DFT results

crystal  space group  system  experiment  theory  remark  result
ordered InSe0.5S0.5  P63mc  point defect N_{S}, 1 in every 8 substituted  -  r2SCAN+D3(BJ)  -  unit-cell parameter a 3.926 Å; c-axis length 16.51 Å; avg. dopant–NN distance (3 neighbors) 2.166 Å; change in average atomic volume -2.170 %
KNaH2SeS  Pm  -  -  DFT (r2SCAN)  -  mean atomic volume 22.5 Å3/atom
TiNiSi2  -  (100) film, about 8 Å thick (on the ordered crystal's own axes), with Nb for the outermost Ti  -  DFT (LDA)  -  density of states within about 0.2 eV of the Fermi energy 0.521 states/eV per atom
Ge2N2O  Cmc21  -  -  SCAN  -  electron band mass 0.31 m_0
Pb2SnSe3  P-3m1  (11-20) surface, d_slab = 10.7 Å  -  DFT (LDA)  doubtful  E_vac − E_F 4.52 eV
In2AlAs2Sb  Imm2  -  -  DFT (PBE)  without LO-TO splitting  highest phonon wavenumber at q = 0 (without LO–TO splitting) 320 1/cm
chalcopyrite CuGaS2  -  (110) surface, d_slab = 11.3 Å  -  DFT (PBE)  doubtful: it includes the strain energy of another functional's geometry  specific surface energy 0.40 J m-2
In6SbAs2P3  P31m  (10-10) surface, d_slab = 6.5 Å  -  r2SCAN+D3(BJ)  -  specific surface energy 0.69 J m-2
ordered Sc0.5Al0.5N  P4/mmm  -  -  SevenNet-0 (machine-learned potential)  -  bulk modulus B 243 GPa
TiGeO4  Cmmm  (010) surface, 16.1 Å film  -  DFT (PBEsol)  -  specific surface energy 1.03 J m-2
TiCoSi  Pnma  (100) surface, 6.1 Å film  -  DFT (r2SCAN)  -  E_vac − E_F 4.71 eV
CrB4  Immm  (110) surface, d_slab = 7.2 Å  -  r2SCAN+rVV10  doubtful  specific surface energy 2.79 J m-2
NaIn  Fd-3m  (001) surface, 9.3 Å film  -  PET-OMAD-S (machine-learned potential)  -  specific surface energy 0.47 J m-2
ordered Zr0.5Ti0.5Si  Pmc21  point defect Zr_{Ti}[0], 32 atoms per supercell, pure elements as reference  -  DFT (PBEsol)  -  energy of formation -0.40 eV
NiW  -  (110) thin film, thickness ≈ 9 Å  -  DFT (r2SCAN)  -  density of states within about 0.2 eV of the Fermi energy 0.814 states/eV per atom
SiC  P63/mmc  (10-10) surface, 5.0 Å film  bulk SiC (phase not stated): band gap = 2.86 eV (indirect)  DFT (PBE)  doubtful: the gap is so narrow that the bands may be crossed or inverted  calculated energy band gap 0.10 eV
NbVO5  Pmn21  (100) surface, d_slab = 7.4 Å  -  DFT (r2SCAN)  -  ionization potential (IP) 7.31 eV
CuMgS2  C2/m  (100) surface, 13.3 Å film  -  MACE-MPA-0 (machine-learned potential)  -  specific surface energy 0.27 J m-2
ordered W0.25Mo0.75S2  Imm2  point defect Fe_{Mo} (site 1 of 2), 1 in every 6 substituted  -  r2SCAN+rVV10  doubtful: it includes the strain energy of another functional's geometry  substitution energy 3.28 eV
ordered Hf0.5Zr0.5N  C2/m  (010) surface, d_slab = 7.9 Å  -  DFT (r2SCAN)  doubtful: it includes the strain energy of another functional's geometry  specific surface energy 2.62 J m-2
wurtzite GaAs  P63mc  -  GaAs (F-43m): formation enthalpy = -17.7 kcal/mol (298 K)  rSCAN  doubtful: it includes the strain energy of another functional's geometry  E_form -0.45 eV atom⁻¹
SiO2  C2  N substituting for O (site 3 of 8), 12.5% N  -  DFT (PBE)  doubtful  highest spin magnetic moment among all atomic sites 0.551 μ_B
Cs3RbPt2Cl12  P-4m2  -  -  DFT (r2SCAN)  -  crystallographic density D_x 4.003 g cm⁻³; average nearest-neighbor distance 2.623 Å; unit-cell parameter a 7.254 Å; c-axis length 10.24 Å; average nearest-neighbor distance around Cs (CN = 12) 3.643 Å; average nearest-neighbor distance around Rb (CN = 12) 3.602 Å
ZrSeTe  -  two-dimensional crystal  -  PBE+SOC  -  E_vac − E_F 4.86 eV
anatase-type SnO2  -  (001) surface, d_slab = 15.6 Å  -  DFT (PBE)  -  specific surface energy 1.39 J m-2
marcasite-type CoTe2  -  point defect Ni_{Co}, dopant: Ni, 12.5%  -  DFT (PBE)  doubtful  net spin magnetic moment per cell 0.014 μ_B
NiAg  R-3m  (10-10) surface, d_slab = 5.4 Å  -  DFT (LDA)  doubtful  density of states within about 0.2 eV of the Fermi energy 1.403 states/eV per atom
CuAu-ordered In0.5Ga0.5Sb  -  point defect V_{Ga}[0], 32 atoms per supercell, pure elements as reference  -  DFT (PBE)  -  energy of formation 2.17 eV
AlVO4  P63mc  Pb substituting for Al, 1 in 6  -  DFT (PBE)  -  net spin magnetic moment per cell 1 μ_B; highest spin magnetic moment among all atomic sites 0.219 μ_B
zinc-blende SnC  F-43m  (110) surface, 5.3 Å slab, dangling bonds saturated with H  -  PBE+D3  -  electron affinity (EA) 2.34 eV
WSSe  P-6m2  -  -  PBE+D3(BJ)  -  unit-cell parameter a 3.214 Å; c-axis length 12.46 Å
2H-MoTe2  -  -  volume = 24.96 Å³/atom (diffraction)  rev-vdW-DF2  -  mean atomic volume 25.6 Å3/atom